vdW-DF2 predicts that GdRu2 (space group P63/mmc) has a cell volume per atom of 19.5 Å³ per atom.
DFT-PBE gives orthorhombic LuNi (space group Pnma, no. 62) a cell volume per atom of 18.9 Å³ per atom.
As measured, SrMg3SiN4 (I41/a) has a volume of 12.40 Å³/atom (293 K, diffraction). vdW-DF3-opt2 predicts that SrMg3SiN4 (space group I41/a) has a cell volume per atom of 12.5 Å³ per atom.
Measurements on SrBi2O6 (P-31m) find a volume of 15.77 Å³/atom (diffraction). optB88-vdW gives trigonal SrBi2O6 (space group P-31m, no. 162) a cell volume per atom of 16.3 Å³ per atom.
Experimentally, PtAs2 (Pa-3) has a volume of 17.70 Å³/atom (diffraction). r2SCANh predicts that PtAs2 (space group Pa-3) has a cell volume per atom of 17.9 Å³ per atom.
In the lab, Cs2ZnGe3Te8 (P212121) shows a volume of 35.86 Å³/atom (293 K, diffraction). DFT-r2SCAN gives orthorhombic Cs2ZnGe3Te8 (space group P212121, no. 19) a cell volume per atom of 38.3 Å³ per atom.
When CsYZnSe3 (Cmcm) is measured, the volume is 29.82 Å³/atom (153 K, diffraction). DFT-PBE gives orthorhombic CsYZnSe3 (space group Cmcm, no. 63) a cell volume per atom of 31.2 Å³ per atom.
SCAN predicts that orthorhombic LiBH4 (space group Pnma, no. 62) has a cell volume per atom of 8.5 Å³ per atom.
Measurements on CaTiSiO5 (C2/c) find a volume of 11.43 Å³/atom (diffraction). BEEF-vdW predicts that sphene (CaTiSiO5) (space group C2/c, no. 15) has a cell volume per atom of 11.9 Å³ per atom.
In the lab, Ba3P3O10Cl (Pca21) shows a volume of 16.64 Å³/atom (293 K, diffraction). MS2 predicts that orthorhombic Ba3P3O10Cl (space group Pca21, no. 29) has a cell volume per atom of 16.7 Å³ per atom.
In experiments on Mn7SiO12 (I41/acd), the volume is 10.19 Å³/atom (diffraction). DFT-r2SCAN gives tetragonal Mn7SiO12 (space group I41/acd, no. 142) a cell volume per atom of 10.4 Å³ per atom.
vdW-DF-cx predicts that rock-salt ThC has a cell volume per atom of 18.7 Å³ per atom.
When Lu2O3 (Ia-3) is measured, the volume is 14.04 Å³/atom (diffraction). LAK predicts that bixbyite Lu2O3 has a cell volume per atom of 14.4 Å³ per atom.
When YIr2 (Fd-3m) is measured, the volume is 17.58 Å³/atom (diffraction). DFT-PBEsol predicts that C15 YIr2 (space group Fd-3m) has a cell volume per atom of 17.5 Å³ per atom.
When SmRh2 (Fd-3m) is measured, the volume is 17.61 Å³/atom (diffraction). optB88-vdW predicts that cubic SmRh2 (space group Fd-3m, no. 227) has a cell volume per atom of 18.3 Å³ per atom.
vdW-DF3-opt2 gives tetragonal Ca12Al14O33 (space group I-4, no. 82) a cell volume per atom of 14.6 Å³ per atom.